Simulation summary

HSEsol run on NaCl-type stannous telluride(001) surface, 16.0 Å thick film finished: EA = 3.92 eV [expt.: SnTe (cubic, Fm-3m): electron affinity = 4.5 eV (298 K)]
DFT-LDA run on orthorhombic Si3GeSn2(100) surface [No. 44], H-terminated 6.2 Å slab (remark: doubtful: it includes the strain energy of another functional's geometry) finished: surface energy γ relative to the bulk crystal and gas-phase H2 = 0.210 J m-2
revTPSS run on rhombohedral Al2PAs(11-20) surface [No. 160], 9.9 Å thick film finished: EA = 4.71 eV
PET-OMat-S (machine-learned potential) run on orthorhombic FeCoNi [No. 44] finished: bulk modulus B = 61 GPa [expt.: FeCoNi (alloy, Fm-3m): bulk modulus = 177 GPa (from single-crystal sound velocities)]
PBE+D3(BJ) run on orthorhombic Cs2AgBi [No. 63] finished: directionally averaged hole effective mass (harmonic mean) = 3.709 m_e
RPBE run on tetragonal AuCu2AsS4 [No. 111], silicon-for-arsenic substitution, 1 in every 4 substituted (remark: doubtful) finished: density of electronic states g(E) within roughly 0.4 eV on either side of the Fermi level = 0.430 states/eV per atom
DFT (PBEsol) run on tetragonal VAu4(110) surface [No. 87], 9.0 Å thick film finished: surface energy = 1.41 J m-2
WC run on rhombohedral Li2Mg4CoAu(11-20) surface [No. 166], 4.5 Å thick film finished: density of electronic states g(E) within roughly 0.2 eV on either side of the Fermi level = 0.525 states/eV per atom
PET-MAD-S 1.6 (machine-learned potential) run on cubic Tl6TaNbSe8 [No. 215] finished: polycrystalline transverse sound velocity = 0.925 km s⁻¹, θD from elastic constants = 98.20 K
r2SCAN meta-GGA run on Ga3AlAs4 [P3m1], (11-20) surface, 4.0 Å film finished: IP = 5.81 eV
r2SCAN meta-GGA run on In2AlP2Sb [P3m1], Te substituting for P (next to 1 Al and 3 In), 1 in 8 finished: density of electronic states g(E) within roughly 0.4 eV on either side of the Fermi level = 0.162 states/eV per atom
r2SCAN meta-GGA run on orthorhombic Mg10InAs [No. 38] finished: density of electronic states g(E) within roughly 0.4 eV on either side of the Fermi level = 0.371 states/eV per atom